Crystal & Symmetry & System & Functional & Remark & Bulk elastic modulus [GPa] & measured \\
\hline
As2KMg2Na & P4mm & - & PET-OMAD-S (machine-learned potential) & - & 30 & - \\
Cd2Pb2S5Sn & R3m & - & PET-OMAD-S (machine-learned potential) & - & 62 & - \\
GeO4Zr & Pmn21 & - & rigid-ion Morse (force field) & - & 270 & GeO4Zr (I41/a): bulk modulus = 238 GPa (high-pressure angle-dispersive powder X-ray diffraction) \\
C2NbSi & P-4m2 & - & SevenNet-l3i5 (machine-learned potential) & - & 183 & - \\
Y6ScInN8 & C2/m & - & PET-OMat-S (machine-learned potential) & - & 157 & - \\
Sc5InN6 & C2/m & - & PBEsol & - & 207 & - \\
Cd4Hg2SSe5 & P3m1 & - & Stillinger-Weber (force field) & - & 55 & - \\
NbN & Fm-3m & - & PBE & - & 306 & bulk modulus = 319 GPa (on a polycrystal) \\
Al2GaP2Sb & P3m1 & - & PBEsol & - & 70 & - \\
Hf & Fm-3m & - & PET-MAD-S 1.6 (machine-learned potential) & - & 76 & Hf (phase not stated): bulk modulus = 109 GPa (298 K, isothermal) \\
Ba2O6PbTi & Amm2 & - & SevenNet-l3i5 (machine-learned potential) & - & 90 & - \\
AsGa2In2Sb3 & R3m & - & MACE-MPA-0+D3(BJ) (machine-learned potential) & - & 51 & - \\
B1 PbS & - & - & PBEsol & - & 60 & bulk modulus = 58.6 GPa (295 K, Voigt-Reuss-Hill average of measured elastic constants) \\
FePt & Pm-3m & - & EAM (force field) & not the ground state & 246 & FePt (P4/mmm): bulk modulus = 208.1 GPa (293 K, electromagnetic acoustic resonance) \\
Hf6TaC4N3 & R3m & - & PET-OMat-S (machine-learned potential) & - & 250 & - \\
diamond-cubic Ge & Fd-3m & - & LDA & - & 70 & bulk modulus = 77 GPa (298 K) \\
N5Sc4Y & I4/m & - & PET-OMat-S (machine-learned potential) & - & 183 & - \\
Mg7S6Se & Imm2 & - & PET-OMat-S (machine-learned potential) & - & 53 & - \\
wurtzite GaN & P63mc & at 10 GPa & GFN1-xTB (tight binding) & - & 142 & GaN (wurtzite, P63mc) at ambient pressure: bulk modulus = 210 GPa (Brillouin scattering) \\
Al3AsSb2 & P3m1 & - & PET-OMat-S (machine-learned potential) & - & 53 & - \\
Pd & Fm-3m & - & PBEsol & - & 205 & bulk modulus = 181 GPa \\
MoSiC2 & P3m1 & - & PBE & - & 212 & - \\
In3PSb2 & I-4m2 & - & SevenNet-0 (machine-learned potential) & - & 40 & - \\
As2Ga3Sb & P3m1 & - & PBEsol & - & 61 & - \\